{"compound": "zinc-blende HgSe", "space_group": "F-43m", "system": "Zn substituting for Hg, 1 in 16", "method": "DFT-r2SCAN", "lattice constant a [Å]": 6.158, "mean distance from the doped site to its 4 nearest neighbours [Å]": 2.480, "change in volume per atom [%]": -1.657}
{"compound": "hexagonal NaBeSb", "space_group": "#194", "method": "DFT-HSE06", "lattice constant a [Å]": 4.142, "lattice constant c [Å]": 9.318, "density [g/cm³]": 3.689, "mean distance to the nearest neighbour [Å]": 2.707, "shortest distance between two atoms [Å]": 2.391, "measured": "a = 4.144, c = 9.32 Å (diffraction), density 3.71 g/cm³ (Ni2In type, directly measured density)"}
{"compound": "triclinic Ta3WS6Te2", "space_group": "#1", "system": "Se dopant on a S site (next to 2 Ta and 1 W), 1 in every 24 substituted", "method": "rVV10", "lattice constant a [Å]": 3.370, "lattice constant b [Å]": 5.907, "lattice constant c [Å]": 13.59, "mean distance from the doped site to its 3 nearest neighbours [Å]": 2.628, "change in volume per atom [%]": 0.446}
{"compound": "tetragonal ZrVCu2Ge4", "space_group": "#99", "system": "Al dopant on a Ge site (next to 4 Cu and 4 V), 1 in every 16 substituted", "method": "DFT-r2SCAN", "lattice constant a [Å]": 3.701, "lattice constant c [Å]": 8.871, "mean distance from the doped site to its 8 nearest neighbours [Å]": 2.610, "change in volume per atom [%]": -0.137}
{"compound": "Pd2NiSi4", "space_group": "C2/m", "method": "DFT-r2SCAN", "lattice constant a [Å]": 6.414, "lattice constant b [Å]": 3.721, "lattice constant c [Å]": 8.938, "density [g/cm³]": 6.156, "mean distance to the nearest neighbour [Å]": 2.392, "mean distance from Si to its 6 nearest neighbours [Å]": 2.487}
{"compound": "MgNi2In", "system": "(10-10) slab, roughly 11 angstroms thick, using the ordered phase's crystallographic axes", "method": "DFT-PBEsol", "lattice constant a [Å]": 4.262, "lattice constant b [Å]": 7.552, "mean distance to the nearest neighbour [Å]": 2.454, "height between the outermost atoms [Å]": 9.708}
{"compound": "orthorhombic ZrNb2VN4", "space_group": "#44", "method": "DFT-r2SCAN", "lattice constant a [Å]": 2.986, "lattice constant b [Å]": 10.92, "lattice constant c [Å]": 5.150, "density [g/cm³]": 7.590, "mean distance to the nearest neighbour [Å]": 2.166, "shortest distance between two atoms [Å]": 2.150}
{"compound": "In2Al2P3As", "space_group": "P3m1", "method": "DFT-HSE06", "lattice constant a [Å]": 4.049, "lattice constant c [Å]": 13.32, "density [g/cm³]": 3.963, "mean distance to the nearest neighbour [Å]": 2.455, "shortest distance between two atoms [Å]": 2.369}
{"compound": "Y3ScIr4", "space_group": "P4/mmm", "method": "DFT-r2SCAN", "lattice constant a [Å]": 3.304, "lattice constant c [Å]": 13.95, "density [g/cm³]": 11.78, "mean distance to the nearest neighbour [Å]": 2.891, "shortest distance between two atoms [Å]": 2.807}
{"compound": "monoclinic Co4PtNiAl2", "space_group": "#12", "system": "Sn dopant on an Al site, 1 in every 8 substituted", "method": "DFT-PBEsol", "lattice constant a [Å]": 8.124, "lattice constant b [Å]": 3.617, "lattice constant c [Å]": 7.182, "mean distance from the doped site to its 12 nearest neighbours [Å]": 2.624, "change in volume per atom [%]": 1.585}
{"compound": "cubic TiNiCuZn", "space_group": "#216", "method": "DFT-PBEsol", "lattice constant a [Å]": 5.849}
{"compound": "Al4P3As", "space_group": "I-42m", "method": "DFT-r2SCAN", "lattice constant a [Å]": 5.525, "lattice constant c [Å]": 11.03}
{"compound": "ZrTaW14", "space_group": "Cmmm", "method": "DFT-r2SCAN", "lattice constant a [Å]": 6.376, "lattice constant b [Å]": 9.049, "lattice constant c [Å]": 9.026}
{"compound": "monoclinic HfMoSb4", "space_group": "#8", "system": "Sn dopant on a Sb site (next to 3 Hf and 2 Mo), 1 in every 32 substituted", "method": "DFT-r2SCAN", "lattice constant a [Å]": 10.32, "lattice constant b [Å]": 3.655, "lattice constant c [Å]": 8.460, "mean distance from the doped site to its 5 nearest neighbours [Å]": 2.979, "change in volume per atom [%]": -0.068}
{"compound": "triclinic PbSnS2", "space_group": "#2", "method": "DFT-r2SCAN", "lattice constant a [Å]": 4.165, "lattice constant b [Å]": 7.203, "lattice constant c [Å]": 7.248}
{"compound": "triclinic Co2NiCu3Al6", "space_group": "#1", "system": "Li dopant on a Cu site (site 2 of 3), 1 in every 9 substituted", "method": "DFT-PBEsol", "lattice constant a [Å]": 5.006, "lattice constant b [Å]": 5.007, "lattice constant c [Å]": 6.487, "mean distance from the doped site to its 8 nearest neighbours [Å]": 2.524, "change in volume per atom [%]": 0.162}